Computed values

## CuZnVO₄ (space group R-3)
r2SCAN+U results
bulk modulus K: 106 GPa

## Li₃PbBi₃Te₇ (space group R3)
DFT-r2SCAN results
total magnetic moment per atom: 0.00 μB per atom

## Zn₃GeP₂Se₂ (space group P-4m2)
r2SCAN+rVV10 results
total magnetic moment per atom: 0.00 μB per atom

## CsSbO(OH)₄ (space group P-1)
DFT-r2SCAN results
total magnetic moment per atom: 0.00 μB per atom

## Hf₂As₃Se (space group P4mm), spin-orbit: if heavy
the Boltzmann equation for a metal (on r2SCAN's electron-phonon coupling, with PBEsol's spin-orbit correction) results
intrinsic (phonon-limited) resistivity ρ at 300 K: 18.91 micro-ohm cm
electrical resistivity due to phonon scattering at 300 K in the direction of highest conductivity (r²SCAN plus any spin-orbit coupling correction): 12.97 micro-ohm cm
ratio of worst-direction to best-direction resistivity in r2SCAN, after any SOC correction: 17.38
electron MFP at 300 K (r²SCAN, incl. SOC correction if any): 11.7 nm
electron Drude lifetime τ_D at T = 300 K from r2SCAN, with spin–orbit correction if any: 10.2 fs
r2SCAN resistivity of a square wire of width 8 nm at 300 K, including any spin-orbit correction: 34.2 micro-ohm cm

## Pt₄Ge₃Sb₂Te₃ (space group P-1)
r2SCAN+rVV10 results
total magnetic moment per atom: 0.00 μB per atom

## Ni₃SiO₆ (space group R3)
r2SCAN+U results
total magnetic moment per atom: 0.40 μB per atom

## NbMoGa₆ (space group P4/mmm)
DFT-PBEsol results
bulk modulus K: 141 GPa

## PtPb (space group P63/mmc)
DFT-r2SCAN results
α²F-weighted log-average phonon energy from r2SCAN: 7.4 meV
defect-free London length λ_L with the r2SCAN functional: 38 nm
ξ_clean (r²SCAN): 276 nm
spread of SC gap Δ(k) over the FS, r2SCAN: 66 %
λ⟨ω²⟩: 57 meV²

## MgCuSb (space group I-4c2), (001) surface plane
DFT-r2SCAN results
surface formation energy: 0.57 J/m^2

## GdLuO3 (space group C2)
DFT-r2SCAN results
D_calc: 8.53 g/cm³
energy relative to competing phases: 11 meV per atom
energy of cohesion: 7.15 eV/atom

## CdZn₃Sb₈ (space group P2₁)
r2SCAN+rVV10 results
ΔE_f: -0.03 eV/atom

## CdInPS (space group R3m)
r2SCAN+rVV10 results
total magnetic moment per atom: 0.00 μB per atom

## CdSiO₃ (space group C2/c)
DFT-r2SCAN results
volume: 12.2 Å³/atom
experimental value: CdSiO3 (P21/c): volume = 12.62 Å³/atom (293 K, diffraction)

## KYCd₂Te₄ (space group P-3m1)
r2SCAN+rVV10 results
ΔE_f: -1.06 eV/atom

## PdRe₂O₈ (space group Fddd)
vdW-DF3-opt2 results
D_calc: 5.77 g/cm³
energy relative to competing phases: 53 meV per atom